trigonal SnWSeTe3 (P3m1, #156) (at 2 GPa) was studied in DFT-LDA, where its volume equals 25.0 Å³/atom.
trigonal Rb2In2V2O7 (P-31m, #162) was studied in PBE+U, where its volume equals 14.8 Å³/atom.
CeRu2Si2 (I4/mmm) was studied in r2SCAN meta-GGA, where its volume equals 16.9 Å³/atom. As measured, it has a volume of 17.15 Å³/atom (diffraction).
Within MACE-MPA-0 (machine-learned potential), tetragonal Ti2CO2 (I-4m2, #119) (at 3 GPa) is found to have a volume of 11.9 Å³/atom.
Within DFT (PBEsol), SrCaO2 (P4/mmm) is found to have a volume of 15.3 Å³/atom.
tetragonal MoSiAs (P4/nmm, #129) was studied in r2SCAN meta-GGA, where its volume equals 15.4 Å³/atom.
Within MACE-MPA-0 (machine-learned potential), Hf4AuCu (C2/m) is found to have a volume of 19.6 Å³/atom.
Within PET-MAD-S 1.6 (machine-learned potential), GeSn5N8 (Pm) is found to have a volume of 15.9 Å³/atom.
trigonal ordered GaSe0.25S0.75 (P3m1, #156) (+1.6% biaxial strain in the (0001) plane) was studied in PET-MAD-S 1.6+D3(BJ) (machine-learned potential), where its volume equals 22.6 Å³/atom.
monoclinic In3PAsSb (Cm, #8) was studied in r2SCAN meta-GGA, where its volume equals 29.6 Å³/atom.
Within SevenNet-l3i5 (machine-learned potential), tetragonal Mg2ScTaO6 (P4/mmm, #123) is found to have a volume of 12.8 Å³/atom.
alpha-Zr (P63/mmc) was studied in AM05, where its volume equals 22.5 Å³/atom. Experiment gives Zr (P63/mmc) a volume of 23.28 Å³/atom (diffraction).
Within rVV10, GeBi2Ga2Te7 (P-3m1) is found to have a volume of 31.7 Å³/atom.
monoclinic Pb2Sn4S3Se3 (P2/m, #10) (-1.6% biaxial strain in the (001) plane) was studied in DFT (PBEsol), where its volume equals 25.3 Å³/atom.
Within DFT-LDA, SiH (P-3m1) (-3% biaxial strain in the (0001) plane) is found to have a volume of 14.4 Å³/atom. Measurements on unstrained SiH (P-3m1) find a volume of 17.15 Å³/atom (diffraction).
Within DFT (PBE), PbCl2-type CaF2 is found to have a volume of 12.9 Å³/atom. Experiment gives CaF2 (Fm-3m) a volume of 13.59 Å³/atom (diffraction).